non-SCC DFTB+LJ (tight binding) gives 1T-MoS2 [P-3m1] (at 2 GPa) a density of states within about 0.2 eV of the Fermi energy of 0.403 states/eV per atom and a mean Fermi velocity ⟨vF⟩ of 4.620 10⁵ m/s.
In the lab, NaMnAsO4 (Pnma) shows a volume of 12.76 Å³/atom (diffraction). SevenNet-0 (machine-learned potential) gives NaMnAsO4 [I-4] an atomic volume of 16.5 Å^3/atom.
MEAM (force field) gives tetragonal Mn2Fe5Ni [P4mm] an atomic volume of 11.8 Å^3/atom.
SevenNet-l3i5 (machine-learned potential) predicts that tetragonal LuGaAl2O6 [P4/mmm] has an atomic volume of 9.8 Å^3/atom.
r²SCAN gives cubic LiPd2Sb [Fm-3m] (lattice fixed to that of YPd2Sb) an average distance from each atom to its closest neighbor of 2.932 Å and an average Li-site bond length (8 nearest neighbors) of 2.932 Å.
GGA-PBEsol gives YTaO4 [P-4m2] (at 7.5 GPa) (remark: doubtful) an electron effective mass of 0.63 m_e.
EAM (force field) gives monoclinic Ta5Al [C2/m] (external pressure of 3 GPa) (remark: doubtful: it relaxed to a cell whose proportions differ from the given one's by over 8%) an atomic volume of 17.8 Å^3/atom.
HSE06+D3(BJ) predicts that monoclinic C12H8AgN5S3 [C2] (remark: doubtful) has a theoretical lowest direct band-gap energy E_dir of 0.955 eV.
OFR2 predicts that rhombohedral ordered Al0.5Ga0.5 [R-3m] ((0001) in-plane biaxial strain of -0.5%) has a density of states within about 0.2 eV of the Fermi energy of 0.389 states/eV per atom and a mean Fermi velocity ⟨vF⟩ of 14.17 10⁵ m/s.
GGA-PBEsol gives orthorhombic ZnHF [Pmn2_1] a theoretical lowest direct band-gap energy E_dir of 2.975 eV.
TASK predicts that rhombohedral Na3ScCl6 [R-3] (lattice fixed to that of Na3LuCl6) has a theoretical VBM–CBM gap of 5.33 eV.
r²SCAN predicts that trigonal In4Bi [P-3m1] has a formation energy from the elements of 0.05 eV/atom.